SrAlGeH in P3m1, trigonal, +2% biaxial strain in the (0001) plane | DFT-PBE | calculated minimum direct band gap: 1.094 eV
FeP₂ (iron diphosphide) in Pnnm, orthorhombic, on the lattice of RuP2 | GW (G₀W₀@PBE) | calculated minimum direct band gap: 0.693 eV
AlBNAs in R3m, rhombohedral, +1.6% biaxial strain in the (10-10) plane | PBE0 | calculated minimum direct band gap: 1.893 eV
InBN₂ in P4̄m2, tetragonal | PW91 | calculated minimum direct band gap: 0.853 eV
ordered In₀.₅Sc₀.₅N in P3m1, trigonal, on the lattice of InAlN2 | DFT-HSE06 | calculated minimum direct band gap: 3.033 eV
MgZn₂O₃ in I4/mmm, tetragonal, -0.75% uniaxial strain along [001] | DFT-HSE06 | calculated minimum direct band gap: 4.470 eV [measured: MgZn2O3 (alloy, P63mc): band gap 3.99 eV (film, optical transmission)]
zinc-blende indium phosphide in F4̄3m, cubic, at 3 GPa | PW91 | calculated minimum direct band gap: 0.824 eV [measured: InP (zincblende, F-43m) at ambient pressure: band gap 1.42 eV (0 K)]
AlB₃N₄ in P4̄3m, cubic, +2.25% shear strain between [110] and [001] | PW91 | calculated minimum direct band gap: 3.551 eV